DFT results

| Crystal | Space group | System | Method | Remark | Result | lab value |
|---|---|---|---|---|---|---|
| In₂PI | R3m | under an applied pressure of 1 GPa | PBE+D3(BJ) | - | lattice constant a 4.156 Å; lattice constant c 25.74 Å; density 5.014 g/cm³; mean distance to the nearest neighbour 2.755 Å; shortest distance from I to its first shell of neighbours 3.057 Å; longest distance from I to its first shell of neighbours 3.057 Å | - |
| TiAl | P4/nmm | +2% uniaxial strain along [110] | DFT (PBEsol) | doubtful | energy relative to the unstrained cell 1.693 meV/atom | - |
| TiPtSi | F-43m | - | DFT (PBE) | - | volume 17.1 Å³ per atom | - |
| BeZnO₂ | P3m1 | - | r2SCAN meta-GGA | - | calculated smallest direct gap 2.673 eV | - |
| HgZn₂Sn₃P₆ | P4̄m2 | (110)-plane biaxial strain: +2% | DFT (PBE) | - | volume 24.7 Å³ per atom | - |
| Ba₂CdHgO₄ | Pmn2₁ | - | HSE06@PBE | - | calculated smallest direct gap 1.860 eV | - |
| CdO | - | 2D sheet | PBE+D3(BJ) | - | lowest optical phonon at the zone centre (negative if imaginary) 71.49 cm⁻¹ | - |
| sillimanite (Al₂SiO₅) | - | - | r2SCAN meta-GGA | - | mean electron effective mass 0.43 electron masses | - |
| Li₂NbBiO₆ | R3̄ | +0.75% [0001] uniaxial strain | DFT (PBEsol) | - | mean transverse strain -0.243 % | - |
| monoclinic LiBO₂ | - | biaxially strained by -1.5% in the (001) plane, cell otherwise fixed | DFT (PBEsol) | - | energy relative to the unstrained cell 4.488 meV/atom; mean in-plane stress, positive in tension -4.587 GPa | - |
| MnZnS₂ | Cm | (001)-plane biaxial strain: -0.75% | DFT (PBEsol) | - | lattice constant a 6.433 Å; lattice constant b 3.784 Å; lattice constant c 6.369 Å; density 3.952 g/cm³; mean distance to the nearest neighbour 2.301 Å; shortest distance from Mn to its first shell of neighbours 2.293 Å | - |
| HgZnS2 | P3m1 | - | TASK | - | mean electron effective mass 0.17 electron masses | - |
| Mg₂Cd₂HgSe₅ | P3m1 | (112̄0)-plane biaxial strain: +3% | MACE-MPA-0 (machine-learned potential) | - | energy relative to the unstrained cell 10.33 meV/atom; mean in-plane stress, positive in tension 1.914 GPa | - |
| Ru₂Pt | P6₃/mmc | - | WC | - | density of states within about 0.2 eV of the Fermi level 1.143 states/eV per atom | - |
| δ-AuSn | P63/mmc | -4.5% biaxial strain in the (11-20) plane | WC | - | volume 21.8 Å³ per atom | unstrained AuSn (P63/mmc): volume = 22.35 Å³/atom (diffraction) |
| K₂AgVSe₄ | Fddd | - | DFT (PBEsol) | - | formation energy -0.82 eV per atom | - |